r²SCAN+rVV10 predicts that Ga2In4TeSe5 (space group Cm, No. 8) (remark: doubtful: it includes the strain energy of another functional's geometry) has a formation energy of -0.59 eV per atom. SevenNet-l3i5 (machine-learned potential) gives InAl2ScO6 (space group R3, No. 146) an elastic constant C44 of 87.11 GPa, a highest zone-centre vibration of the computed cell of 671.1 cm⁻¹, an energy of mixing from ScIn3O6 and ScAl3O6 in the R3 structure of 19.13 meV/atom, a Poisson's ratio (Hill average) of 0.275, a longitudinal speed of sound in a polycrystal of 7.705 km/s and a transverse speed of sound in a polycrystal of 4.293 km/s. LDA gives a zinc-for-iron substitution (ZnFe) in Fe2BaS4 (space group P6_3, No. 173) (1 in 8) a net spin moment of the cell of 4 μB and a largest spin moment on one atom of 2.686 μB. PBE gives the (10-10) surface of Mg2SnZn3S3Se3 (space group P31m) (6.0 Å film) an electron affinity of 3.59 eV. SevenNet-l3i5 (machine-learned potential) gives the neutral nitrogen vacancy (VN) (site 2 of 2) in beta-Si3N4 (28-atom cell, Si-rich) a formation energy of 3.31 eV. PET-OMat-S (machine-learned potential) gives the (010) surface of AgLi2Cl3 (space group Immm, No. 71) (13.1 Å film) a surface energy of 0.11 J/m². LDA predicts that the (010) surface of PtCoSi2 (space group Pmc2_1, No. 26) (5.9 Å film) has a work function of 4.87 eV. In the lab, NiZr (Cmcm) shows a volume of 16.65 Å³/atom (diffraction). PBE predicts that B33 NiZr (space group Cmcm, No. 63) has a volume of 16.8 Å³ per atom. LDA+U gives Ta substituting for Ti in Ba2ZrTiO6 (space group P4mm) (1 in 4) (remark: doubtful) a net spin moment of the cell of 0.318 μB and a largest spin moment on one atom of 0.066 μB. PBE predicts that SnPd2Ge (space group Pmn2_1, No. 31) has a density of states within about 0.4 eV of the Fermi level of 0.269 states/eV per atom. PBEsol predicts that PbCaF4 (space group P2_1/m, No. 11) has a mean electron effective mass of 0.86 electron masses. MACE-MPA-0 (machine-learned potential) predicts that a neutral Zn vacancy (site 1 of 2) in MgZn4O5 (space group R-3m) (40-atom cell, from the pure elements) has a formation energy of 2.91 eV. LDA predicts that W6NbTa5 (space group Cm, No. 8) has a density of states within about 0.4 eV of the Fermi level of 0.632 states/eV per atom and an energy of mixing from NbW and TaW in the Amm2 structure of -4.262 meV/atom. r2SCAN gives a free-standing 2D crystal of MoWS3Se (remark: doubtful) an ionization potential of 6.07 eV. PBE predicts that Al3AsSb2 (space group P3m1, No. 156) has a volume of 28.0 Å³ per atom. LDA predicts that a scandium-for-zirconium substitution (ScZr) in Mo2Zr (space group I4_1/amd, No. 141) (under -0.8% of biaxial strain in the (001) plane, 12.5% Sc) has a density of states within about 0.4 eV of the Fermi level of 0.652 states/eV per atom. PBE gives the (11-20) surface of YScInN3 (space group P3m1) (5.0 Å film) a mean distance to the nearest neighbour of 2.146 Å, a distance between the film's outermost nuclei of 3.443 Å and a shortest distance between two atoms of 2.030 Å. PBEsol predicts that Si6GeCSn4 (space group C2, No. 5) has a density of states within about 0.4 eV of the Fermi level of 0.112 states/eV per atom and an energy of mixing from Si3GeSn2 and Si3CSn2 in the Imm2 structure of -27.27 meV/atom. When InSb (F-43m) is measured, the volume is 33.85 Å³/atom (diffraction). PBEsol predicts that InSb has a volume of 34.5 Å³ per atom. r2SCAN predicts that NiPt3Si4 (space group Cm, No. 8) has a volume of 14.3 Å³ per atom. PBEsol gives the neutral antimony vacancy (VSb) in marcasite-type RuSb2 (space group Pnnm, No. 58) (under -2.4% of biaxial strain in the (001) plane, 24-atom cell, Sb-rich) (remark: doubtful: it includes the strain energy of another functional's geometry) a formation energy of 3.39 eV. PBE predicts that Zr3Te2S (space group R32) has a formation energy of -1.05 eV per atom. In experiments on ZnS (F-43m), the volume is 19.84 Å³/atom (diffraction). PBEsol gives zinc-blende ZnS (space group F-43m) a volume of 19.2 Å³ per atom. In experiments on Li2O (Fm-3m), the volume is 8.26 Å³/atom (diffraction). r2SCAN gives α-Li2O a volume of 8.0 Å³ per atom.